According to rev-vdW-DF2, NaInBr4 in R-3m, #166 has a ΔEf of -1.1 eV atom⁻¹. At the MACE-MPA-0 (machine-learned potential) level, MoReSe4 in Cm, #8 (remark: doubtful: it includes the strain energy of another functional's geometry) shows a ΔEf of -0.4 eV atom⁻¹. At the rSCAN level, PbCdSe2 in P3m1, #156 shows a ΔEf of -0.6 eV atom⁻¹. According to PET-OMAD-S (machine-learned potential), In5AlN3Sb3 in Pm, #6 has a ΔEf of 0.0 eV atom⁻¹. At the PBE level, CSi3 in C2, #5 shows a ΔEf of 0.4 eV atom⁻¹. According to r²SCAN, K2TaBiO6 in P4/mmm, #123 has a ΔEf of -2.1 eV atom⁻¹. According to PBE+U, Zn3CrAlO6 in R3m has a ΔEf of -2.3 eV atom⁻¹. At the PBE level, MoVSe4 in P-6m2 (remark: doubtful: it includes the strain energy of another functional's geometry) shows a ΔEf of -0.7 eV atom⁻¹. At the PBE level, ordered Ba0.5Sr0.5VO3 in P-6m2, #187 shows a ΔEf of -2.6 eV atom⁻¹. At the r²SCAN level, Ta3Ru3Ge2Si in P-6, #174 (remark: doubtful: it includes the strain energy of another functional's geometry) shows a ΔEf of -0.5 eV atom⁻¹. At the LDA level, PbZnTe2 in P-4m2, #115 shows a ΔEf of -0.1 eV atom⁻¹. At the MACE-MPA-0 (machine-learned potential) level, K3BiCl6 in Fm-3m shows a ΔEf of -1.7 eV atom⁻¹. According to SevenNet-0 (machine-learned potential), LuScAl2O6 in P4/mmm has a ΔEf of -3.0 eV atom⁻¹. At the SevenNet-l3i5 (machine-learned potential) level, sodium sulfhydrate in Pbcm, #57 shows a ΔEf of -0.7 eV atom⁻¹. In experiments on NaSH (R-3m), the formation enthalpy is -0.8253 eV/atom (298.15 K). According to r²SCAN, ordered Ta0.5Nb0.5As in Imm2, #44 has a ΔEf of -0.7 eV atom⁻¹. According to AM05, ZrTiV2Si4 in Pmm2 (remark: doubtful: it includes the strain energy of another functional's geometry) has a ΔEf of -0.5 eV atom⁻¹. According to PBEsol, KNbO3 in P4mm has a ΔEf of -2.6 eV atom⁻¹. Experimentally, KNbO3 (orthorhombic perovskite, Amm2) has a formation enthalpy of -1336 kJ/mol (powder, 298 K, oxide melt solution calorimetry with thermochemical cycle). According to PBEsol, In5GaAs6 in P31m, #157 has a ΔEf of -0.2 eV atom⁻¹. At the LDA level, Ag2CdTl in Pmm2, #25 (remark: doubtful: it includes the strain energy of another functional's geometry) shows a ΔEf of 0.1 eV atom⁻¹. At the PBE level, TiTaSiGe in Pmn21 shows a ΔEf of -0.3 eV atom⁻¹. According to PBEsol, LaLuNi2O6 in Imm2 (spins ferromagnetic) has a ΔEf of -2.2 eV atom⁻¹. According to LDA, titanium(III) nitride has a ΔEf of -2.2 eV atom⁻¹. Experiment gives it a formation enthalpy of -81 kcal/mol (NaCl type). According to PBE, NaScTe2 in I4/mcm, #140 (remark: doubtful: it includes the strain energy of another functional's geometry) has a ΔEf of -1.0 eV atom⁻¹. At the PET-OMat-S (machine-learned potential) level, SrTaTe3 in P63/mmc, #194 shows a ΔEf of -0.7 eV atom⁻¹. At the PET-OMat-S (machine-learned potential) level, FeNiSbI in P3m1, #156 (remark: doubtful: it relaxed to a cell whose proportions differ from the given one's by over 8%) shows a ΔEf of 0.2 eV atom⁻¹. At the PBEsol level, In2SiS in R3m, #160 (remark: doubtful: it includes the strain energy of another functional's geometry) shows a ΔEf of -0.1 eV atom⁻¹. At the PBEsol level, Au2Cl3 in R-3c (remark: doubtful: it includes the strain energy of another functional's geometry) shows a ΔEf of 0.0 eV atom⁻¹. According to PBE, V3Nb3CN5 in Cm, #8 has a ΔEf of -1.1 eV atom⁻¹. According to AM05, Bi2CTe in Cm (remark: doubtful: it includes the strain energy of another functional's geometry) has a ΔEf of 0.8 eV atom⁻¹. According to SevenNet-l3i5 (machine-learned potential), MnFe2Ni9 in P-3m1, #164 has a ΔEf of -0.1 eV atom⁻¹. At the r²SCAN level, LaAgTa2O7 in I-4m2, #119 shows a ΔEf of -2.9 eV atom⁻¹. At the PET-MAD-S 1.6 (machine-learned potential) level, ordered In0.5Ga0.5P in P3m1, #156 (ordered P3m1 structure with 12% unlike-atom pairs) shows a ΔEf of -0.4 eV atom⁻¹.